Simulation summary

ZrGa2Al3 [C2/c], (001) surface, 3.9 Å film
functional: DFT (r2SCAN)
surface energy σ: 1.07 J m-2

stishovite (silica) [#136], Pb<sub>Si</sub> center, substituted fraction x = 1/16
functional: hybrid DFT (HSE06)
theoretical maximum gap around the Fermi energy: 5.537 eV
theoretical occupied-unoccupied gap: 5.537 eV
experimental value: undoped SiO2 (P42/mnm): optical gap 8.75 eV (single crystal, 290 K, optical absorption threshold)

popovite (Cu<sub>5</sub>As<sub>2</sub>O<sub>10</sub>), neutral V<sub>Cu</sub> center (site 3 of 3), supercell of 34 atoms
functional: DFT (LDA)
remark: doubtful
net spin magnetic moment per cell: 0.010 μB
maximum spin magnetic moment on a single atom: 0.011 μB

Ca<sub>5</sub>SrO<sub>6</sub> [#12]
functional: DFT (r2SCAN)
heat of formation: -3.19 eV atom⁻¹

actinium oxybromide(100) surface [#129], 10.7 Å thick layer
functional: HSE12
theoretical direct gap E<sub>g</sub>,dir: 5.075 eV

clinoenstatite-type magnesium metagermanate, Au<sub>Mg</sub> center (site 2 of 2), 25% Au-doped
functional: hybrid DFT (HSE06)
lattice constant a: 9.963 Å
unit cell dimension b: 9.238 Å
unit cell dimension c: 5.337 Å
average of the 6 shortest interatomic distances from the doping site: 2.356 Å
lattice volume change on a per-atom basis: 7.989 %

body-centered cubic vanadium
functional: hybrid DFT (HSE06)
electronic density of states near the Fermi level (within about 0.4 eV): 1.301 states/eV per atom

AlMg<sub>3</sub>Co<sub>6</sub>Si<sub>2</sub> [#71]
functional: SevenNet-l3i5 (machine-learned potential)
Hill-averaged shear modulus G<sub>H</sub>: 46.17 GPa
E<sub>Hill</sub>: 125.6 GPa
highest Γ-point phonon frequency of the simulation cell: 325.3 1/cm
ΔE<sub>mix</sub> vs. Fm-3m Co<sub>2</sub>MgSi and Fm-3m Co<sub>2</sub>MgAl: -20.20 meV/atom
ν<sub>VRH</sub>: 0.360
polycrystalline longitudinal elastic wave velocity v<sub>l</sub>: 5.966 km s⁻¹

Rh<sub>3</sub>GeBi<sub>2</sub>(010) surface [#36], 10.1 Å thick layer
functional: r2SCAN+D3(BJ)
remark: doubtful: the cell, or its vacuum, may be too small for this result
electronic density of states near the Fermi level (within about 0.2 eV): 0.480 states/eV per atom

InSbS [#12]
functional: r2SCAN+D3(BJ)
hole effective mass m<sub>h</sub>* harmonically averaged over directions: 0.598 mₑ

tetragonal SRO [#140], Cr<sub>Ru</sub> center, substituted fraction x = 1/8
functional: BEEF-vdW
electronic density of states near the Fermi level (within about 0.4 eV): 0.469 states/eV per atom
spin polarization ratio near the Fermi energy: -4.08 %
net spin magnetic moment per cell: 16.18 μB
maximum spin magnetic moment on a single atom: 2.415 μB

Ba2UCu2Se5 [C2/m], P substituting for Se (site 3 of 3), 1 in 15
functional: DFT-PBEsol
lattice constant a: 13.96 Å
unit cell dimension b: 4.144 Å
unit cell dimension c: 9.538 Å
average of the 2 shortest interatomic distances from the doping site: 2.230 Å
lattice volume change on a per-atom basis: -0.349 %

AlCo<sub>4</sub>La [#187]
functional: HISS
remark: doubtful: the cell isn't fully relaxed
electronic density of states near the Fermi level (within about 0.4 eV): 0.402 states/eV per atom
spin polarization ratio near the Fermi energy: -15.39 %
maximum spin magnetic moment on a single atom: 2.369 μB

Ga<sub>4</sub>ZnMg<sub>3</sub> [#71]
functional: MACE-MPA-0 (machine-learned potential)
atomic volume: 19.3 Å³ per atom

Sn<sub>2</sub>Al<sub>3</sub>PtCa<sub>3</sub>(10-10) surface [#189], 18.8 Å thick layer
functional: vdW-DF3-opt1
remark: doubtful: it includes the strain energy of another functional's geometry
surface energy σ: 1.03 J m-2

Rh5InAl4 [P4/mmm]
functional: DFT-PBEsol
compression modulus: 201 GPa

GaScY<sub>2</sub>C<sub>2</sub>O<sub>2</sub> [#10]
functional: DFT (r2SCAN)
electron effective mass: 0.40 mₑ

Sn<sub>3</sub>GeS<sub>3</sub>Se<sub>5</sub> [#156], neutral Sn<sub>S</sub> center (site 1 of 3), 48-atom cell, chemical potentials of the pure elements
functional: hybrid DFT (HSE06)
remark: doubtful: it includes the strain energy of another functional's geometry
E<sub>form</sub>: -0.40 eV

Sc8C3N [R-3m], neutral C vacancy, 24-atom cell, from the pure elements
functional: DFT (r2SCAN)
E<sub>form</sub>: 2.41 eV

Pd<sub>5</sub>MnSi [#123], neutral V<sub>Pd</sub> center (11-fold site), 28-atom cell, chemical potentials of the pure elements
functional: DFT (r2SCAN)
E<sub>form</sub>: 1.68 eV

TlGeF2Br [P-1], neutral Tl vacancy, 30-atom cell
functional: r2SCAN+rVV10
net spin magnetic moment per cell: 1 μB
maximum spin magnetic moment on a single atom: 0.186 μB

YLa<sub>5</sub>O<sub>9</sub> [#157], Ca<sub>La</sub> center (7-fold site), substituted fraction x = 1/10
functional: hybrid DFT (HSE06)
theoretical maximum gap around the Fermi energy: 5.002 eV
net spin magnetic moment per cell: 1 μB
maximum spin magnetic moment on a single atom: 0.178 μB

Co3Si7 [Im-3m]
functional: DFT-PBEsol
heat of formation: -0.48 eV atom⁻¹

AlIn<sub>2</sub>Sb<sub>3</sub> [#1], Ge<sub>Al</sub> center, substituted fraction x = 1/6
functional: MS-PBEl
electronic density of states near the Fermi level (within about 0.4 eV): 0.390 states/eV per atom